Calculated properties

Crystal, Space group, System, lab value, Functional, Average volume per atom [Å3/atom]
Ta2TcO7, I-4m2, -, -, r²SCAN, 13.4
Mn₅PtAs₂, P4̄m2, -, -, r²SCAN+rVV10, 15.3
Mg2Bi, I4/mmm, no spin, -, r²SCAN+rVV10, 24.8
Zr5Pt3C, P63/mcm, -, -, r²SCAN, 17.8
Cu₅Te₂, R3̄m, ISPIN = 1, -, r²SCAN+rVV10, 17.2
Zn3Ge2Sb4, P-43m, -, -, r²SCAN+D4, 26.9
Fe₂RuAl₃, P4/mmm, -, -, r²SCAN, 12.8
La₂Ga₂AlN₅, Pnma, ISPIN = 1, -, r²SCAN, 14.3
Mn2Pd2Be, Immm, -, -, r²SCAN, 13.7
SrGa2Sn3, Pnma, -, -, r²SCAN, 28.1
Mn₇SiO₁₆, Cmmm, -, -, r²SCAN+U, 9.1
In₂C, I4/mmm, -, -, r²SCAN, 24.3
ZrMnP₂S, P2₁/m, -, -, r²SCAN+rVV10, 16.0
La₄CuP₄O, C2/m, -, -, r²SCAN+rVV10, 23.4
CsCuFe₂Se₄, Ccc2, -, -, r²SCAN, 30.2
CuAgGe, Pnma, -, -, r²SCAN, 15.9
Hg₄InAsSe₄, R3m, -, -, r²SCAN+rVV10, 29.0
LaZnS3, P21/c, no spin, -, r²SCAN+rVV10, 21.1
Cs₃Fe₃Os₄O₁₆, P4̄3m, -, -, r²SCAN+U, 20.3
MnNH·NH3, P21/c, -, MnH4N2 (I41/acd): volume = 9.42 Å³/atom (diffraction), r²SCAN+rVV10, 8.9
Mo₃Te₅, P1̄, -, -, r²SCAN+rVV10, 25.6
Li₅N, C2/m, -, -, r²SCAN, 16.2
GaTiN, P3m1, -, -, r²SCAN, 11.9
Be3Bi2P4, P-3m1, -, -, r²SCAN+rVV10, 17.4